First-principles data

formula  symmetry  system  experimental value  functional  remark  theoretical Eg [eV]
monoclinic TaNbO5  Cm  -  -  PBE0@PBE  -  4.7
monoclinic SnGe2SiO8  Pm  -  -  GW (G0W0@PBE)  -  3.7
monoclinic Mg2GeSiN4  P21  -  -  HSE06@PBE  -  4.9
1T-hafnium diselenide  -  -  band gap 1.22 eV (CdI2-type layered hexagonal, single crystal, 300 K, optical absorption)  LDA  -  0.2
rock-salt PbSe  Fm-3m  (110) surface, 10.9 Å film  bulk PbSe (halite, Fm-3m): band gap 0.26 eV (298 K)  PBEsol  doubtful: the gap is so narrow that the bands may be crossed or inverted  0.1
orthorhombic magnesium germanium nitride  -  (100) slab, 13.7 Å film  MgGeN2 (Pna21): band gap 4.28 eV (film, optical transmittance)  PBE  -  1.4
rock-salt magnesium telluride  -  -  MgTe (F-43m): band gap 3.67 eV (2 K)  HSEsol  -  1.1
orthorhombic TaPtSi2  Pmn21  (100) slab, 3.5 Å film  -  PBE  -  0.0
cubic LiNiCdIn  F-43m  (110) slab, 4.5 Å film  -  PBE  -  0.0
BaZnBO3F  P-6  -  optical gap 5.56 eV (UV cut-off)  PBE  -  3.7
monoclinic SnGe2Te3  Cm  (010) slab, 4.3 Å film  -  PBE  -  0.5
trigonal H2NiO2  P-3m1  ultrathin sheet, 4 layers  H2NiO2 (P-3m1): optical gap 3.7 eV (approximate, p-type, discharged electrode material, optical absorption)  HSE03  -  2.8
trigonal Ba2SrTi3O9  P3m1  -  -  PBEsol  -  2.4
rhombohedral ZnInAlS4  R3m  (11-20) slab, 7.9 Å film  -  HSE06  -  2.5
TiVTe4  P2/m  -  -  r2SCAN+D3(BJ)  -  0.0
rock-salt potassium chloride  Fm-3m  (001) slab, 9.4 Å film  bulk KCl (NaCl structure, Fm-3m): band gap 8.5 eV (approximate value)  r2SCAN  -  5.8
Rb2ClBr  P4/mmm  (110) surface, 8.7 Å film  -  PW91  -  3.7
LaYO3  P3m1  (11-20) surface, 5.7 Å film  -  PBE0@PBE  -  4.6
NaHg  -  thin (001)-oriented layer, about 8 Å thick  -  WC  -  0.0
α-lithium nitride  -  -  band gap 2.2 eV (300 K)  HSE06@PBE  -  2.1
ordered Sc0.5Al0.5N  -  thin (11-20)-oriented layer, about 9 Å thick ({110} on the underlying cubic axes)  -  PBEsol  -  0.9
Ga4AlP5  -  (100) film, about 9 Å thick ({310} on the underlying cubic axes), with B for the outermost Ga  -  PBE0@PBE  -  2.2
MnNi2  -  thin (110)-oriented layer, about 8 Å thick  -  WC  -  0.0
rock-salt yttrium nitride  -  (001) slab, 12.1 Å film  bulk YN (Fm-3m): band gap 1.5 eV  r2SCAN  -  0.6